DFT results

crystal  symmetry  functional  volume [Å³/atom]  observed
HgBr  #139  r²SCAN+D4  30.7  volume 30.00 Å³/atom (diffraction)
Fe3CrO6  R3  r2SCAN meta-GGA  9.9  -